First-principles data

MACE-MPA-0 (machine-learned potential) run on trigonal In5AlP3Sb3 in No. 156 finished: volume = 29.8 Å³/atom
SevenNet-0 (machine-learned potential) run on rhombohedral Pb2CdSn2S5 in No. 160 finished: volume = 25.2 Å³/atom
MACE-MPA-0 (machine-learned potential) run on Ru2NiCuAl2 in P4mm, -0.5% uniaxial strain along [100] finished: volume = 12.9 Å³/atom
optB88-vdW run on tetragonal CsAg2PS4 in No. 121 finished: volume = 24.9 Å³/atom
MS1 run on tetragonal ordered Ir2Mg0.5Zn0.5Al in No. 139 finished: volume = 13.5 Å³/atom
r2SCAN+rVV10 run on CrMn3Ni2 in Amm2 finished: volume = 10.5 Å³/atom
MACE-MPA-0 (machine-learned potential) run on orthorhombic ordered VTa0.5Nb0.5O4 in No. 30, under an applied pressure of 12 GPa finished: volume = 10.8 Å³/atom
mBEEF run on BaSrMnSbO6 in F-43m finished: volume = 12.9 Å³/atom
r2SCAN+D3(BJ) run on triclinic C31H16Br2N9 in No. 2, under an applied pressure of 1.5 GPa finished: volume = 10.8 Å³/atom; vs expt.: C31H16Br2N9 (P-1) at ambient pressure: volume 12.22 Å³/atom (293 K, diffraction)
r2SCAN+rVV10 run on C4H16Cl6N2Pt in Immm, -1.6% uniaxial strain along [100] finished: volume = 13.0 Å³/atom
GGA-PBEsol run on cubic CePt4In in No. 216, under biaxial strain of -1% in the (001) plane finished: volume = 17.9 Å³/atom
PET-OMat-S (machine-learned potential) run on tetragonal SrPt2As in No. 122 finished: volume = 27.0 Å³/atom
PET-OMat-S (machine-learned potential) run on orthorhombic CoRh3Cu4Al8 in No. 44, under biaxial strain of -0.75% in the (001) plane finished: volume = 13.1 Å³/atom
CHGNet 0.3.0 (machine-learned potential) run on tetragonal WSiO4 in No. 109, atomic ordering with I41md symmetry finished: volume = 10.2 Å³/atom
r2SCAN+rVV10 run on monoclinic TlNbOBr4 in No. 5, under biaxial strain of +0.8% in the (010) plane finished: volume = 27.4 Å³/atom
GGA-PBEsol run on trigonal V2TiSi2C5 in No. 156, under biaxial strain of +1% in the (0001) plane finished: volume = 11.3 Å³/atom
rev-vdW-DF2 run on SnTeS4 in P-1, +1% biaxial strain in the (100) plane finished: volume = 24.3 Å³/atom
r²SCAN run on rhombohedral BeHg2ZnTe4 in No. 160 finished: volume = 30.5 Å³/atom
r²SCAN run on tetragonal BaSrCa2Bi2O in No. 107 finished: volume = 30.3 Å³/atom
GGA-PBEsol run on tetragonal CdPb4Se5 in No. 139, under biaxial strain of -1% in the (110) plane finished: volume = 26.8 Å³/atom
r2SCAN+D3(BJ) run on AgCu3Zn4 in P4/mmm, -1.5% uniaxial strain along [001] finished: volume = 12.9 Å³/atom
GGA-PBEsol run on ScNbMnFe in P42/mmc, +3% biaxial strain in the (001) plane finished: volume = 14.7 Å³/atom
SCAN run on CsCl-type lead selenide, under an applied pressure of 6 GPa finished: volume = 24.0 Å³/atom; vs expt.: PbSe (Fm-3m) at ambient pressure: volume 28.71 Å³/atom (diffraction)
GGA-PBEsol run on hexagonal PdCuIn2 in No. 187 finished: volume = 17.6 Å³/atom
PET-OMat-S (machine-learned potential) run on orthorhombic Cs2PdBi2 in No. 63 finished: volume = 43.5 Å³/atom
HSE run on tetragonal ordered W0.75Mo0.25O3 in No. 107, under an applied pressure of 12 GPa finished: volume = 13.1 Å³/atom
revTPSS run on trigonal TaWN2 in No. 164 finished: volume = 10.4 Å³/atom
GGA-PBEsol run on monoclinic Cd6S2Se3Te in No. 6 finished: volume = 27.9 Å³/atom
r²SCAN run on trigonal PbHg2Te3 in No. 164 finished: volume = 30.2 Å³/atom
GGA-PBEsol run on monoclinic Sc2CrMnCSi2 in No. 8, Cm atomic arrangement with 100% mixed pairs finished: volume = 13.7 Å³/atom
BLYP run on ilmenite-type ZnTiO3 in R-3, +3% biaxial strain in the (0001) plane finished: volume = 11.5 Å³/atom
r²SCAN run on orthorhombic Co6Sn5Al in No. 65, under biaxial strain of +1.2% in the (010) plane finished: volume = 14.8 Å³/atom